Task: estimate the SevenNet-0 (machine-learned potential) result for AuCoAs in P-62m, hexagonal (remark: doubtful: it relaxed to a cell whose proportions differ from the given one's by over 8%).
Answer: atomic volume 16.0 A^3/atom

Task: estimate the PET-OMAD-S (machine-learned potential) result for BaAl2SnO6 in P4/mmm, tetragonal.
Answer: atomic volume 10.7 A^3/atom

Task: estimate the PBEsol result for Cr2O3 in R-3c (+0.5% biaxial strain in the (0001) plane).
Answer: atomic volume 9.4 A^3/atom
Measurements on unstrained Cr2O3 (R-3c) find a volume of 9.64 Å³/atom (diffraction).

Q: What does PBEsol give for ordered Hf0.25Ti0.75O2 in P2/m, monoclinic (-1% (001) biaxial strain)?
A: The atomic volume is 10.8 A^3/atom.

Task: estimate the PBEsol result for Li3MoF6 in Fm-3m, cubic (external pressure of 15 GPa).
Answer: atomic volume 10.4 A^3/atom

Task: estimate the LDA result for ordered Mg0.75Zn0.25S in Pm-3m, cubic.
Answer: atomic volume 16.5 A^3/atom

Q: What does rigid-ion Morse (force field) give for ordered Ge0.5Si0.5O2 in Cmmm, orthorhombic (+2% (001) biaxial strain)?
A: The atomic volume is 9.1 A^3/atom.

Task: estimate the PBE+D3(BJ) result for cubic Na2S (+1% (001) biaxial strain).
Answer: atomic volume 22.5 A^3/atom
As measured, unstrained Na2S (Fm-3m) has a volume of 23.39 Å³/atom (diffraction).

Q: What does PBE+D3(BJ) give for BiSbSeTe2 in R3m, rhombohedral (uniaxial strain ∥ [0001]: +1.2%)?
A: The atomic volume is 30.7 A^3/atom.

Task: estimate the PBEsol result for hexagonal FeGe in P6/mmm (spins ferromagnetic).
Answer: atomic volume 13.8 A^3/atom
As measured, FeGe (P213) has a volume of 12.89 Å³/atom (diffraction).

Task: estimate the rev-vdW-DF2 result for AgLiTa2S6 in Cmmm (at 4.5 GPa).
Answer: atomic volume 19.1 A^3/atom

Q: What does PBE give for W2Co2CS in Pmn2_1, orthorhombic (uniaxial strain ∥ [010]: +3%)?
A: The atomic volume is 11.4 A^3/atom.

Task: estimate the PET-MAD-S 1.6 (machine-learned potential) result for Au4InSn in C2, monoclinic (+1.6% (001) biaxial strain) (remark: doubtful).
Answer: atomic volume 21.2 A^3/atom

Q: What does PET-OMat-S+D3(BJ) (machine-learned potential) give for ordered Mg0.25Zn0.75O in Pmm2, orthorhombic (uniaxial strain ∥ [100]: -0.8%)?
A: The atomic volume is 12.0 A^3/atom.

Q: What does MACE-MPA-0 (machine-learned potential) give for ordered Zr0.6Ti0.4O2 in I4/mmm, tetragonal (external pressure of 4.5 GPa)?
A: The atomic volume is 10.5 A^3/atom.

Task: estimate the SevenNet-l3i5+D3(BJ) (machine-learned potential) result for K2MnF4 in I4/mmm (+1% biaxial strain in the (001) plane).
Answer: atomic volume 17.1 A^3/atom

Task: estimate the SevenNet-l3i5 (machine-learned potential) result for HfZrGe2O8 in Pm, monoclinic.
Answer: atomic volume 11.8 A^3/atom

Task: estimate the GFN1-xTB (tight binding) result for AlB3As4 in Imm2, orthorhombic (remark: doubtful: it relaxed to a cell whose proportions differ from the given one's by over 8%).
Answer: atomic volume 17.2 A^3/atom

Task: estimate the PBE result for La4Zr3O12 in R-3, rhombohedral.
Answer: atomic volume 14.1 A^3/atom

Task: estimate the PBEsol result for PdCuAuSn in Pmm2, orthorhombic (-3.6% (100) biaxial strain).
Answer: atomic volume 15.6 A^3/atom

Q: What does PET-MAD-S 1.6 (machine-learned potential) give for HfTiNb2N4 in P2/m, monoclinic (+1.5% (001) biaxial strain)?
A: The atomic volume is 10.8 A^3/atom.

Q: What does PBE give for MgZn6O7 in Imm2?
A: The atomic volume is 12.4 A^3/atom.

Task: estimate the PBE result for Hf3Ti2N5 in R-3m (-1.6% biaxial strain in the (0001) plane).
Answer: atomic volume 10.7 A^3/atom

Q: What does PBEsol give for perovskite RbMnF3?
A: The atomic volume is 14.9 A^3/atom.